Compound	Symmetry	System	observed	Method	Remark	Result
HfTaCu	No. 129	-	-	AM05	-	DOS within ~0.2 eV of EF 0.805 states/eV per atom
Cs2Li2SSe	No. 99	-	-	r2SCAN	-	hole effective mass mh* harmonically averaged over directions 1.179 m_0
Zr3TiN4	No. 25	-	-	r2SCAN	-	lattice constant a 3.132 Å; cell parameter along the b axis 5.405 Å; c-axis lattice parameter 5.415 Å; density ρ 6.841 g/cc; average nearest-neighbor distance ⟨dNN⟩ 2.235 Å
Ca2AuO2Cl	R-3m	on the lattice of Ca2AuO2Br	-	HSE06	-	calculated bandgap energy 4.2 eV
CaHgI2	No. 166	-	-	PBEsol	without LO-TO splitting	highest phonon wavenumber at q = 0 (without LO–TO splitting) 214 1/cm
NdPdGa6	No. 123	-	-	SevenNet-l3i5 (machine-learned potential)	-	incompressibility 75 GPa
Sn3S5Se	Cm	-	-	LDA	-	calculated bandgap energy 1.0 eV
AgCuAl2	No. 47	-	-	HSE06	-	calculated bandgap energy 0.0 eV
CdSbS2Br	No. 12	-	volume = 24.56 Å³/atom (293 K, diffraction)	MACE-MPA-0 (machine-learned potential)	-	volume 26 Å³ per atom
chalcopyrite ZnSnP2	I-42d	+1.5% uniaxial strain along [110]	unstrained ZnSnP2 (chalcopyrite, I-42d): a = 5.65, c = 11.3 Å (298 K), density = 4.52 g/cm³ (298 K, X-ray)	r2SCAN	-	lattice constant a 5.693 Å; c-axis lattice parameter 11.24 Å; density ρ 4.484 g/cc; average nearest-neighbor distance ⟨dNN⟩ 2.417 Å; shortest Zn–X distance (X in the first shell) 2.382 Å; maximum first-shell Zn–neighbour separation r_max 2.393 Å
manganese thiogallate (MnGa2S4)	No. 164	-	-	TASK	not the ground state	magnetization M 0.7 μB/atom
Ru3Ni2Al5	No. 123	-	-	HSE06	-	DOS within ~0.2 eV of EF 0.320 states/eV per atom
Nb6PdAu	No. 200	-	-	LDA	-	volume 17 Å³ per atom
Hf2Sn3S4Se6	No. 156	-	-	HSE06+D3(BJ)	-	calculated bandgap energy 1.0 eV
GeSi4C5	I-4	-	-	PET-OMAD-S (machine-learned potential)	-	elastic constant C44 212.9 GPa; isotropic Poisson ratio (VRH) 0.183; estimated Vickers hardness (empirical correlation) 25.02 GPa; polycrystalline longitudinal elastic wave velocity vl 10.56 km s⁻¹; speed of sound (shear waves, polycrystal) 6.581 km s⁻¹; Debye characteristic temperature from elastic data 981.8 K
ZnInPTe	No. 160	-	-	HISS	-	volume 27 Å³ per atom
BaCdSe2	No. 194	-	-	r2SCAN	-	CBM effective mass 0.18 m_0
calcium tungstate (CaWO4)	No. 88	pressurized to 12 GPa	CaWO4 (I41/a) at ambient pressure: highest zone-centre phonon = 910 cm⁻¹ (spontaneous Raman)	PET-OMat-S (machine-learned potential)	without LO-TO splitting	highest phonon wavenumber at q = 0 (without LO–TO splitting) 880 1/cm
InHI	Immm	-	-	PBEsol	-	lattice constant a 4.717 Å; cell parameter along the b axis 4.821 Å; c-axis lattice parameter 15.12 Å; density ρ 4.687 g/cc; average nearest-neighbor distance ⟨dNN⟩ 2.341 Å
TaNbPt3	No. 63	-	-	LDA	doubtful	DOS within ~0.2 eV of EF 0.615 states/eV per atom
HfRhCuSi2	I-4m2	-	-	r2SCAN	-	lattice constant a 3.746 Å; c-axis lattice parameter 10.34 Å; density ρ 9.183 g/cc; average nearest-neighbor distance ⟨dNN⟩ 2.436 Å
CoPdCu2N	P4/mmm	-	-	WC	-	magnetization M 0.3 μB/atom
In2Al5Sb4As3	No. 160	-	-	AM05	-	volume 28 Å³ per atom
Al5P2As3	No. 119	-	-	PET-OMat-S (machine-learned potential)	without LO-TO splitting	highest phonon wavenumber at q = 0 (without LO–TO splitting) 438 1/cm